B3PW91 run on ZrHfO4 [P-4m2] finished: calculated lowest direct band-gap energy E_dir = 6.314 eV
GW (G0W0 from PBE) run on BaAu2P4 [Fddd], -1% biaxial strain in the (010) plane finished: calculated lowest direct band-gap energy E_dir = 1.143 eV
rVV10 run on VNb3O10 [Pm] finished: calculated lowest direct band-gap energy E_dir = 1.878 eV
evGW0@PBEsol run on SiGe [P-6m2] finished: calculated lowest direct band-gap energy E_dir = 1.169 eV
HSE06 run on CaSrBa2O4 [P2/m] finished: calculated lowest direct band-gap energy E_dir = 3.777 eV
PBEsol run on cristobalite-type BAsO4 [I-4], biaxially strained by -1.2% in the (110) plane finished: calculated lowest direct band-gap energy E_dir = 4.816 eV
HISS+SOC run on anti-K2NiF4-type Bi2Ca4O finished: calculated lowest direct band-gap energy E_dir = 1.475 eV
HSE06+D3 run on PH2F3 [Cmcm], at 1 GPa finished: calculated lowest direct band-gap energy E_dir = 8.492 eV
r2SCAN run on rock salt RbI [Fm-3m] finished: calculated lowest direct band-gap energy E_dir = 4.442 eV; vs experiment: band gap 6.1 eV (rocksalt)
r2SCAN run on MgCa4Te5 [R-3m] finished: calculated lowest direct band-gap energy E_dir = 2.804 eV
HSE06 run on TlSrKCl6 [P312] finished: calculated lowest direct band-gap energy E_dir = 3.823 eV
DD-r2SCANH run on layered hexagonal MoMgN2, +1.6% strain applied along the [11-20] axis finished: calculated lowest direct band-gap energy E_dir = 2.112 eV
SCAN run on AlPSSe3 [P1] finished: calculated lowest direct band-gap energy E_dir = 2.118 eV
TASK run on orthorhombic SiS2 [Ibam] finished: calculated lowest direct band-gap energy E_dir = 4.402 eV
HSE06 run on AlGaSb2 [R3m], pressure: 1 GPa finished: calculated lowest direct band-gap energy E_dir = 1.063 eV
rVV10 run on BiTeI [C2/m] finished: calculated lowest direct band-gap energy E_dir = 0.978 eV; vs experiment: BiTeI (P-3m1): band gap 0.38 eV
r2SCAN run on AlInPAs [R3m], biaxially strained by +2% in the (0001) plane finished: calculated lowest direct band-gap energy E_dir = 1.493 eV
r2SCAN run on Bi2CsF7 [Cmmm], pressure: 7.5 GPa finished: calculated lowest direct band-gap energy E_dir = 4.288 eV
HSEsol run on Ge2HfN4 [R3m] finished: calculated lowest direct band-gap energy E_dir = 2.175 eV
HSEsol+SOC run on Sn2Ga2Zn2Sb5P [C2] (remark: doubtful) finished: calculated lowest direct band-gap energy E_dir = 0.240 eV
revM06 run on Sc2SrO4 [Fd-3m], lattice parameters set to CaSc2O4 values finished: calculated lowest direct band-gap energy E_dir = 7.931 eV
HSE06 run on Sr2CaTe3 [P-3m1] finished: calculated lowest direct band-gap energy E_dir = 3.337 eV, harmonic average of the effective mass of holes over crystal directions = 0.346 mₑ
B3PW91 run on InK2CsCl6 [R3], ε_biax = +2% in the (0001) plane, all other strains zero finished: calculated lowest direct band-gap energy E_dir = 5.479 eV
r2SCAN+SOC run on KCdBiCl6 [P312] finished: calculated lowest direct band-gap energy E_dir = 3.275 eV
r2SCAN-L run on GaYCO [R-3m], lattice parameters set to ScGaCO values finished: calculated lowest direct band-gap energy E_dir = 1.792 eV
DD-r2SCANH run on zinc blende BN, +2.25% shear, axes [110] and [001] finished: calculated lowest direct band-gap energy E_dir = 11.21 eV; vs experiment: BN (hexagonal (layered), P63/mmc): smallest direct gap 6.42 eV (film, 300 K, photocurrent excitation spectroscopy)
DD-r2SCANH run on PGaO2S [P4mm] finished: calculated lowest direct band-gap energy E_dir = 2.320 eV
r2SCAN run on Ba4PoTe3 [Pm-3m], biaxially strained by +0.8% in the (001) plane finished: calculated lowest direct band-gap energy E_dir = 1.954 eV
HSE06 run on γ-CsPbI3 [Pnma], -0.5% biaxial strain in the (001) plane finished: calculated lowest direct band-gap energy E_dir = 3.311 eV, E_strain = 0.150 meV per atom, mean biaxial stress (tension positive) = -0.101 GPa
B1WC run on In2GaAlAs4 [I-42m] finished: calculated lowest direct band-gap energy E_dir = 1.021 eV
rVV10 run on VNO2F6 [Cmmm], pressure: 2 GPa (remark: doubtful: it relaxed to a cell whose proportions differ from the given one's by over 8%) finished: calculated lowest direct band-gap energy E_dir = 3.001 eV
TASK run on SnHf2S4Se2 [P3m1] finished: calculated lowest direct band-gap energy E_dir = 2.132 eV